First-principles data

Calculations on the Hg_In defect in AuInSn intermetallic (#216) (1 out of 8) with r²SCAN (remark: doubtful) yield a density of states within about 0.4 eV of the Fermi level of 0.310 states/eV per atom.
Calculations on a (100)-oriented famatinite-type InGa3N4 surface (11.6 Å thin film) with PBEsol yield a theoretical band gap of 0.4 eV. In experiments on In0.25Ga0.75N (alloy, wurtzite, P63mc), the band gap is 2.71 eV (film, spectroscopic ellipsometry).
Calculations on Sb substituting for As (3-fold site) in Ca2AuZn2As3 (P63/mmc) (1 in 18) with PBEsol yield a substitution energy of 0.6 eV.
With LDA, we obtain for the Cd_Mg defect (6-fold site) in CaMg4Rh intermetallic (#51) (1 out of 16) a substitution energy of -0.1 eV.
With PBEsol, we obtain for the (100) surface of AgPb2ClBr4 (C2/m) (17.8 Å film) an ionization potential of 6.3 eV.
With HISS, we obtain for the (110) surface of VNi5 intermetallic (#12) (6.3 Å thin film) a theoretical band gap of 0.0 eV.
Calculations on Zn15CdS10Te6 (P3m1) (middle pair) with MACE-MPA-0 (machine-learned potential) yield an interaction energy of the pair (negative for attraction) of -0.041 eV.
Calculations on MoNbSe4 (molybdenum niobium selenide) (#51) with rVV10 yield a density of states within about 0.4 eV of the Fermi level of 0.620 states/eV per atom, a shear modulus (Hill average) of 23.99 GPa, a Young's modulus (Hill average) of 61.46 GPa, a highest zone-centre vibration of the computed cell of 301.1 cm⁻¹ and a Poisson's ratio (Hill average) of 0.281.
Calculations on Ir2PdNi intermetallic (#166) with MACE-MPA-0 (machine-learned potential) yield a shear modulus (Hill average) of 122.7 GPa, a Young's modulus (Hill average) of 321.9 GPa, an elastic constant C11 of 505.0 GPa, an elastic constant C12 of 220.0 GPa, an elastic constant C13 of 168.0 GPa and an elastic constant C33 of 459.8 GPa.
With PBEsol, we obtain for the (11-20) surface of SrRuGe3 (strontium ruthenium germanide) (#194) (9.2 Å thin film) a surface energy of 1.2 J/m2.
With PBEsol+SOC, we obtain for a (110)-oriented Ba2PoMnO6 surface (#225) (5.8 Å thin film) (remark: not the ground state; doubtful: it includes the strain energy of another functional's geometry) a surface energy of 0.9 J/m2.
Calculations on the neutral V_Sb defect (site 3 of 4) in Bi2Sb4S2Te7 (#156) (45-atom host supercell) with HSE06+D3(BJ) yield a theoretical widest gap near the Fermi level of 0.453 eV.